Mo, point defect Vac_Mo[0], 54-atom simulation cell, with respect to the elemental phases / PET-OMAD-S (machine-learned potential) / defect formation energy 3.01 eV; vs experimental value: Mo (Im-3m): vacancy formation energy = 3 eV (by positron annihilation)